Calculated properties

[PBE] Al₂LuO₆Y [R32] (remark: without LO-TO splitting): maximum zone-center phonon frequency (no LO-TO splitting) = 739 cm-1
[MACE-MPA-0+D3(BJ) (machine-learned potential)] zinc-blende magnesium monosulfide (remark: without LO-TO splitting): maximum zone-center phonon frequency (no LO-TO splitting) = 323 cm-1 [observed: MgS (Fm-3m): highest zone-centre phonon = 240 cm⁻¹ (infrared spectroscopy)]
[GFN1-xTB (tight binding)] hcp copper, (0001) biaxial strain, ε = +2% (remark: without LO-TO splitting): maximum zone-center phonon frequency (no LO-TO splitting) = 153 cm-1
[SevenNet-0 (machine-learned potential)] CdO₅Zn₄ [R3m] (remark: without LO-TO splitting): maximum zone-center phonon frequency (no LO-TO splitting) = 547 cm-1
[LDA] orthorhombic Na2CrO4 [Cmcm] (remark: doubtful; without LO-TO splitting): maximum zone-center phonon frequency (no LO-TO splitting) = 1003 cm-1
[PBE] NiAs-type manganese monoselenide, (0001) biaxial strain, ε = -1% (remark: without LO-TO splitting): maximum zone-center phonon frequency (no LO-TO splitting) = 193 cm-1
[LDA] LiF (lithium fluoride) [Fm3̄m], [001] axis strained uniaxially by -0.8% (remark: without LO-TO splitting): maximum zone-center phonon frequency (no LO-TO splitting) = 375 cm-1 [observed: unstrained LiF (Fm-3m): highest zone-centre phonon = 305.2 cm⁻¹]
[PET-OMAD-S (machine-learned potential)] InSSeTl [P4/mmm] (remark: without LO-TO splitting): maximum zone-center phonon frequency (no LO-TO splitting) = 168 cm-1
[PBE] AlAs₂Ga₂N [P3m1] (remark: without LO-TO splitting): maximum zone-center phonon frequency (no LO-TO splitting) = 535 cm-1
[SevenNet-l3i5 (machine-learned potential)] AgAsSiZr [P4/nmm] (remark: without LO-TO splitting): maximum zone-center phonon frequency (no LO-TO splitting) = 313 cm-1
[PBEsol] rock-salt rubidium fluoride [Fm3̄m] (remark: without LO-TO splitting): maximum zone-center phonon frequency (no LO-TO splitting) = 147 cm-1 [observed: highest zone-centre phonon = 156 cm⁻¹ (far-infrared reflection)]
[PET-OMat-S (machine-learned potential)] Fe4Mn [I4/mmm] (remark: without LO-TO splitting): maximum zone-center phonon frequency (no LO-TO splitting) = 288 cm-1
[CHGNet 0.3.0 (machine-learned potential)] ZrTe₂ (zirconium(IV) telluride), 2D sheet, uniaxial ε = +0.5% along the shortest lattice translation (remark: without LO-TO splitting): maximum zone-center phonon frequency (no LO-TO splitting) = 122 cm-1
[PET-OMat-S (machine-learned potential)] MoPt₄RuSi₆ [Pm] (remark: without LO-TO splitting): maximum zone-center phonon frequency (no LO-TO splitting) = 420 cm-1
[LDA] Al₂GaP₃ [P3m1] (remark: without LO-TO splitting): maximum zone-center phonon frequency (no LO-TO splitting) = 448 cm-1
[PET-MAD-S 1.6 (machine-learned potential)] L10 PdZn [P4/mmm], ε = +1.6% along [001], all other strain components zero (remark: without LO-TO splitting): maximum zone-center phonon frequency (no LO-TO splitting) = 191 cm-1
[PET-OMat-S (machine-learned potential)] PtW [P4/mmm] (remark: without LO-TO splitting): maximum zone-center phonon frequency (no LO-TO splitting) = 154 cm-1
[rev-vdW-DF2] SiC (carborundum) [P6̄m2] (remark: without LO-TO splitting): maximum zone-center phonon frequency (no LO-TO splitting) = 999 cm-1 [observed: SiC (3-layer polytype, F-43m): highest zone-centre phonon = 795 cm⁻¹ (Raman)]
[PBEsol] GeO₈Ti₃ [P312], ε = -4.5% along [0001], all other strain components zero (remark: without LO-TO splitting): maximum zone-center phonon frequency (no LO-TO splitting) = 1057 cm-1
[PBEsol] wurtzite gallium mononitride, ε = +2.4% along [11̄00], all other strain components zero (remark: without LO-TO splitting): maximum zone-center phonon frequency (no LO-TO splitting) = 661 cm-1 [observed: unstrained GaN (P63mc): highest zone-centre phonon = 692 cm⁻¹ (300 K, inelastic x-ray scattering)]
[PET-OMAD-S (machine-learned potential)] AsFeSb [Pmn2₁] (remark: without LO-TO splitting): maximum zone-center phonon frequency (no LO-TO splitting) = 309 cm-1
[PBEsol] cubic perovskite magnesium titanium trioxide, under 8 GPa (remark: without LO-TO splitting): maximum zone-center phonon frequency (no LO-TO splitting) = 697 cm-1 [observed: MgTiO3 (R-3) at ambient pressure: highest zone-centre phonon = 714 cm⁻¹ (powder, 293 K, Raman spectroscopy)]
[SevenNet-0 (machine-learned potential)] F₁₂LiNaSb₂ [R3̄m] (remark: without LO-TO splitting): maximum zone-center phonon frequency (no LO-TO splitting) = 663 cm-1
[GFN1-xTB (tight binding)] Ga₃In₂P₅ [R3m] (remark: without LO-TO splitting): maximum zone-center phonon frequency (no LO-TO splitting) = 377 cm-1
[PET-OMAD-S (machine-learned potential)] Al2PAs [Pmn21] (remark: without LO-TO splitting): maximum zone-center phonon frequency (no LO-TO splitting) = 423 cm-1
[PET-OMat-S (machine-learned potential)] HfN₂Ta [P6̄m2], lattice fixed to that of HfWN₂ (remark: without LO-TO splitting): maximum zone-center phonon frequency (no LO-TO splitting) = 583 cm-1
[PET-OMat-S (machine-learned potential)] Au₃CuPd [P3m1] (remark: without LO-TO splitting): maximum zone-center phonon frequency (no LO-TO splitting) = 193 cm-1
[MACE-MPA-0 (machine-learned potential)] HfTa3Se8 [I-42m] (remark: without LO-TO splitting): maximum zone-center phonon frequency (no LO-TO splitting) = 213 cm-1
[PBE] elemental silicon-III, (001) biaxial strain, ε = +1.5% (remark: without LO-TO splitting): maximum zone-center phonon frequency (no LO-TO splitting) = 430 cm-1 [observed: unstrained Si (diamond cubic, Fd-3m): highest zone-centre phonon = 520 cm⁻¹ (single crystal, micro-Raman)]
[Stillinger-Weber (force field)] Cd₆S₄SeTe [P3m1] (remark: without LO-TO splitting): maximum zone-center phonon frequency (no LO-TO splitting) = 369 cm-1
[SevenNet-l3i5 (machine-learned potential)] Cu₅In₃O₄ [C2] (remark: without LO-TO splitting): maximum zone-center phonon frequency (no LO-TO splitting) = 574 cm-1
[SevenNet-l3i5 (machine-learned potential)] CoNi₆Pt [R3̄m] (remark: without LO-TO splitting): maximum zone-center phonon frequency (no LO-TO splitting) = 251 cm-1